Computed values

* Cd2ZnS2Se (#156), [11-20] axis strained uniaxially by +3.6%: HSE06@PBE theoretical Eg^dir 1.804 eV
* Li2GeWO6 (#148), biaxially strained by +1.2% in the (10-10) plane: HSE06@PBE theoretical Eg^dir 4.574 eV
* B2SbP (#115): GGA-PBE theoretical Eg^dir 0.704 eV
* Ge3CO8 (#65), using the Si3CO8 cell parameters: GGA-PBEsol theoretical Eg^dir 2.131 eV
* ScInGa2O6 (#164), +2% (0001) biaxial strain, out-of-plane dimension fixed: GGA-PBEsol theoretical Eg^dir 2.050 eV
* GaAl2N3 (#8), [100] axis strained uniaxially by +2%: HSE06@PBE theoretical Eg^dir 4.314 eV [lab value: GaAl2N3 (alloy, P63mc): band gap = 4.87 eV (film, optical transmittance and reflectance)]
* MgSn2O5 (#63), [010] axis strained uniaxially by +2%: GGA-PBE theoretical Eg^dir 2.055 eV
* Ga5AlAs6 (#156), biaxially strained by +2.4% in the (0001) plane: HSE06@PBE theoretical Eg^dir 0.823 eV
* Ba2SiN2Cl2 (#12), at 2 GPa: HSE06@PBE theoretical Eg^dir 4.275 eV
* ordered In0.5Ga0.5N (#186): GGA-PBEsol theoretical Eg^dir 0.240 eV [lab value: In0.5Ga0.5N (alloy, wurtzite, P63mc): band gap = 1.75 eV (film, 295 K, optical absorption)]
* BaAlBO3F2 (#190): GGA-PBEsol theoretical Eg^dir 6.393 eV [lab value: optical gap = 7.52 eV (UV absorption edge)]
* Sc3AlN4 (P-43m), -1.5% uniaxial strain along [110]: r²SCAN theoretical Eg^dir 2.896 eV
* CsLiZnF4 (#123), at 8 GPa: GGA-PBEsol theoretical Eg^dir 5.392 eV
* 2H-SnS2 (P-3m1), -1% uniaxial strain along [1-100]: HSE theoretical Eg^dir 2.571 eV [lab value: unstrained SnS2 (P-3m1): smallest direct gap = 2.88 eV (optical measurement)]
* alpha-potassium hydrogen difluoride: GW (G₀W₀@PBE) theoretical Eg^dir 11.23 eV
* Bi3AlO6 (#44): GGA-PBEsol theoretical Eg^dir 1.673 eV